Calculated properties

According to r2SCAN, TiMoRu3Ir3 (P4mm) has an E_form of -0.36 eV/atom.
At the LAK level, Na2PdO6 (R-3) (remark: doubtful) shows a harmonic mean of the directional hole effective masses of 3.567 m0.
According to rigid-ion Morse (force field), TiSi3O8 (R-3m) (R-3m ordering, 38% unlike pairs) has a ΔE relative to the R3m ordered structure (50% unlike pairs) of -1.904 meV/atom.
At the LDA level, CdZnSn2Sb4 (Ama2) (remark: doubtful: it includes the strain energy of another functional's geometry) shows an energy per atom referenced to the I-4 atomic arrangement of 23.04 meV/atom.
At the PBE level, MgZn4S4Se (R3m) shows a mean atomic volume of 21.4 A^3/atom.
At the r2SCAN level, Ni3Sb4O6F6 (I-43m) shows a maximum site-projected spin moment of 1.740 μB.
At the PBEsol+D3 level, CaSe2 (I4/mmm) (remark: without LO-TO splitting) shows a highest Γ-point phonon frequency of 226 cm-1.
Experiment gives InP (P63mc) a band gap of 1.42 eV (nanostructure, 300 K, photoluminescence). At the LDA (VWN) level, wurtzite InP (P63mc) shows a theoretical band-gap energy of 0.51 eV.
Experiment gives SiO2 (α-quartz, P3121) an electronic permittivity of 2.4. At the PBEsol level, SiO2 (I41/amd) shows a lowest zone-center optical phonon frequency (negative if imaginary) of 337.3 cm-1 and an ε∞ (isotropic average) of 3.256.
At the r2SCAN level, LuLaTa2O8 (P2) shows an E_form of -3.57 eV/atom.
At the PBEsol level, perovskite NaMgF3 (Pnma) (+2.25% biaxial strain parallel to (001), zero out-of-plane strain) (remark: without LO-TO splitting) shows a highest Γ-point phonon frequency of 462 cm-1.
According to PBEsol, GdSn3 (P4/mmm) has a total magnetic moment per atom of 0.00 μB/atom.
At the PBE level, KLaHf2O6 (Amm2) (space group Cm before optimization) shows an E_form of -3.31 eV/atom.
At the PBEsol level, BaPbZr2O6 (I4mm) shows a theoretical band-gap energy of 3.27 eV.
At the PBEsol level, chalcopyrite BeGeP2 (-3% [001] uniaxial strain) shows a mean atomic volume of 17.2 A^3/atom.
According to PBEsol, NaCl (-1% [001] uniaxial strain) has a lowest zone-center optical phonon frequency (negative if imaginary) of 167.8 cm-1.
At the LDA level, Mn2AsBr (P3m1) shows a total magnetic moment per atom of 0.00 μB/atom.
In experiments on unstrained PVO4 (Cmcm), the volume is 10.65 Å³/atom (diffraction). According to PBEsol, PVO4 (Cmmm) (-2.4% (001) biaxial strain) has a mean atomic volume of 8.3 A^3/atom.
According to PBEsol, cubic Na3SbSe4 (I-43m) (+1% biaxial strain in the (001) plane) has a strain energy of 0.600 meV/atom and a direction-averaged in-plane stress σip (positive for tension) of 0.380 GPa.
Experimentally, PdIn (Pm-3m) has a = 3.243 Å. According to PBEsol, B2 PdIn has a ρ of 10.72 g/cm3, a mean nearest-neighbour (NN) spacing of 2.813 Å, a unit-cell edge length a of 3.248 Å and an avg. NN distance at the In site (8 neighbors) of 2.813 Å.
According to r2SCAN, Sb4Se3SI4 (Pm) (+2% [100] uniaxial strain) has a theoretical band-gap energy of 1.56 eV.
At the rev-vdW-DF2 level, ordered W0.25Mo0.75Te2 (Pmm2) (-1.6% (010) biaxial strain) shows a longest Te–X distance (X = first-shell neighbor) of 2.727 Å and a strain along the (010) plane normal of 0.840 %.
At the WC level, Fe3C2Ge (P63/mmc) (at the lattice parameters of Ti3C2Ge) shows a total magnetic moment per atom of 0.46 μB/atom.
At the HSE06 level, a 2D sheet of WS2 shows an electron affinity χ of 3.56 eV.